Simulation summary

compound  symmetry  system  method  remark  result  experimental value
SrPtSb  P-6m2  -0.75% biaxial strain in the (0001) plane  DFT (PBEsol)  -  (0001) out-of-plane strain 0.896 %  -
MgSiAs2O8  Amm2  on the lattice of MgSiP2O8  DFT (PBEsol)  -  calculated direct gap Eg,dir 2.748 eV  -
ordered Sc0.25In0.5Al0.25N  Pmm2, orthorhombic  -  r²SCAN+D3(BJ)-ATM  -  ΔE relative to the Pmmm configuration -35.37 meV atom⁻¹  -
LaCrTeO6  P312, trigonal  -  DFT (PBEsol)  -  magnetic moment 0.33 μB per atom  -
PbSiGe2  P3m1, trigonal  -  DFT (PBE)  -  volume per atom 27.5 A^3/atom  -
MoSTe  -  freestanding sheet, ε_biax = +1.5% in plane  DFT (PBE)  doubtful  valence band maximum below the vacuum level 4.33 eV  -
In2AsSb  R3m  +2% uniaxial strain along [1-100]  DFT (PBEsol)  -  lattice parameter along the a axis 4.521 Å; c lattice constant 43.54 Å; density 5.590 g/cm^3; nearest-neighbor distance averaged over all atoms 2.702 Å; shortest center-to-vertex distance in the In coordination polyhedron 2.634 Å; distance from indium to the furthest atom in its first coordination sphere 2.830 Å  -
ordered Mg0.75Hg0.25Se0.5Te0.5  Pmmm, orthorhombic  -  DFT (r2SCAN)  -  heat of formation -0.85 eV/atom  -
Hf2TiGeO8  Cm, monoclinic  -  DFT (LDA)  -  CBM effective mass 5.09 m_e  -
TaMoTe4  P-6m2, hexagonal  -  rev-vdW-DF2  -  volume per atom 26.1 A^3/atom  -
AlNbO4 (aluminum niobate)  P-4m2, tetragonal  -  PBE0@PBE  -  calculated direct gap Eg,dir 4.900 eV  -
Ni7Ge2Si2  P3m1  -  SevenNet-l3i5 (machine-learned potential)  -  Hill shear modulus 36.04 GPa; Hill-averaged Young's modulus 101.3 GPa; elastic stiffness coefficient c11 261.8 GPa; elastic stiffness coefficient c12 185.8 GPa; elastic stiffness coefficient c13 118.9 GPa; elastic stiffness coefficient c33 255.4 GPa  -
GaP (gallium phosphide)  P6_3/mmc, hexagonal  -  optB88-vdW  -  elastic stiffness coefficient c33 22.50 GPa; elastic stiffness coefficient c44 4.41 GPa; Voigt-Reuss-Hill Poisson ratio ν_VRH 0.286  GaP (F-43m): Poisson's ratio 0.244 (isotropic average of measured elastic constants)
NbCl2Br2  Cm, monoclinic  -  DFT (r2SCAN)  doubtful  harmonic mean of the directional hole effective masses 8.065 m_e  -
GaSbO4  P3121  -  DFT (PBE)  -  calculated direct gap Eg,dir 2.255 eV  -
HfZr2Ti3N6  P3m1  +1% biaxial strain in the (11-20) plane  MS2  -  density of states within about 0.4 eV of the Fermi energy 0.383 states/eV per atom  -